Computed values

Task: estimate the PBEsol result for tetragonal NbRb₃O₈ (I4̄2m, No. 121).
Answer: atomic volume 17 Å³/atom

In the lab, AgNO3 (Pbca) shows a volume of 12.97 Å³/atom (diffraction).
Q: What does PBEsol give for rhombohedral AgNO₃ (R3c, No. 161)?
A: The atomic volume is 13 Å³/atom.

Q: What does PBE give for monoclinic SnGeSb₄Te₈ (C2/m, No. 12)?
A: The atomic volume is 31 Å³/atom.

Task: estimate the rev-vdW-DF2 result for HSe (P41212).
Answer: atomic volume 18 Å³/atom

In experiments on unstrained InP (F-43m), the volume is 25.27 Å³/atom (diffraction).
Q: What does PBE+D4 give for zinc blende InP (ε_biax = -2% in the (001) plane)?
A: The atomic volume is 25 Å³/atom.

Q: What does PET-OMat-S (machine-learned potential) give for hexagonal ZnCdSi (P6̄m2, No. 187) (8 GPa) (remark: doubtful: it relaxed to a cell whose proportions differ from the given one's by over 8%)?
A: The atomic volume is 17 Å³/atom.

Task: estimate the LDA result for tetragonal Hf₂PbBaO₆ (P4/mmm, No. 123).
Answer: atomic volume 14 Å³/atom

Experiment gives HgCu2GeS4 (I-42m) a volume of 19.84 Å³/atom (diffraction).
Task: estimate the SevenNet-0 (machine-learned potential) result for stannite-type HgCu₂GeS₄.
Answer: atomic volume 20 Å³/atom

In the lab, Ag2O (Pn-3m) shows a volume of 17.98 Å³/atom (diffraction).
Q: What does vdW-DF-cx give for cuprite-type Ag₂O?
A: The atomic volume is 18 Å³/atom.

As measured, Pt (Fm-3m) has a volume of 15.08 Å³/atom (diffraction).
Q: What does PBE give for Pt (Fm-3m)?
A: The atomic volume is 16 Å³/atom.

Q: What does PBE give for LaIn2Sn (P4/mmm) (+1% biaxial strain in the (110) plane)?
A: The atomic volume is 28 Å³/atom.

Q: What does LDA give for A15 V₃As (Pm3̄n, No. 223) (ε_biax = +1.5% in the (110) plane)?
A: The atomic volume is 13 Å³/atom.

Task: estimate the PBE result for rhombohedral Hg₂TeS (R3̄m, No. 166).
Answer: atomic volume 25 Å³/atom

Q: What does LDA give for monoclinic MgCaH₄ (P2₁/m, No. 11) (remark: doubtful: it relaxed to a cell whose proportions differ from the given one's by over 8%)?
A: The atomic volume is 10 Å³/atom.

Q: What does SevenNet-0 (machine-learned potential) give for monoclinic AlTi₄SiC₂ (Pm, No. 6) (15 GPa)?
A: The atomic volume is 12 Å³/atom.

Q: What does PBE+D3(BJ) give for HfS2 (P63/mmc)?
A: The atomic volume is 21 Å³/atom.

Task: estimate the SevenNet-l3i5 (machine-learned potential) result for cubic Al₃VN (Pm3̄m, No. 221).
Answer: atomic volume 13 Å³/atom

Q: What does r2SCAN give for TiTa2NbO8 (Immm) (at 2 GPa)?
A: The atomic volume is 11 Å³/atom.

Q: What does PBE+D3(BJ) give for NbMo3S8 (Imm2) (+0.8% biaxial strain in the (010) plane)?
A: The atomic volume is 18 Å³/atom.

Q: What does MACE-MPA-0 (machine-learned potential) give for monoclinic SiSn (C2/c, No. 15) (ε_biax = +1% in the (001) plane)?
A: The atomic volume is 27 Å³/atom.

Q: What does EAM (force field) give for δ-Pd2Al3 (P-3m1)?
A: The atomic volume is 18 Å³/atom.

When Ga2O3 (C2/m) is measured, the volume is 10.44 Å³/atom (273 K, diffraction).
Task: estimate the SevenNet-l3i5 (machine-learned potential) result for tetragonal Ga₂O₃ (P4̄m2, No. 115).
Answer: atomic volume 12 Å³/atom

Task: estimate the PET-MAD-S 1.6 (machine-learned potential) result for tetragonal ZrSi₃O₈ (P4̄m2, No. 115).
Answer: atomic volume 10 Å³/atom

Experimentally, unstrained GaP (F-43m) has a volume of 20.24 Å³/atom (diffraction).
Task: estimate the PBE result for rhombohedral GaP (R3̄m, No. 166) (ε_biax = -2.4% in the (101̄0) plane).
Answer: atomic volume 20 Å³/atom

Task: estimate the PET-OMat-S (machine-learned potential) result for trigonal NiFeSbCl (P3m1, No. 156).
Answer: atomic volume 18 Å³/atom

Q: What does PBE give for orthorhombic Ru₂NbTi (Pmma, No. 51) (ε_biax = -1% in the (001) plane)?
A: The atomic volume is 15 Å³/atom.

Task: estimate the PET-OMAD-S (machine-learned potential) result for orthorhombic NiPdGeSi (Pmn2₁, No. 31) (ε_biax = +4.5% in the (001) plane).
Answer: atomic volume 14 Å³/atom

Measurements on Ag (Fm-3m) find a volume of 17.05 Å³/atom (293 K, diffraction).
Task: estimate the PET-OMAD-S (machine-learned potential) result for Ag (Fm-3m).
Answer: atomic volume 17 Å³/atom

Q: What does PBEsol give for ilmenite-type SnZnO₃ (ε_biax = +2% in the (0001) plane)?
A: The atomic volume is 12 Å³/atom.

Q: What does r2SCAN give for Co4GeSi3 (P21) (at 10 GPa)?
A: The atomic volume is 10 Å³/atom.

Q: What does PET-MAD-S 1.6 (machine-learned potential) give for monoclinic GeSiO₄ (Cm, No. 8) (ε_biax = -3% in the (100) plane)?
A: The atomic volume is 18 Å³/atom.

Task: estimate the MACE-MPA-0 (machine-learned potential) result for rhombohedral ZrHfO₄ (R3̄m, No. 166) (1.5 GPa).
Answer: atomic volume 11 Å³/atom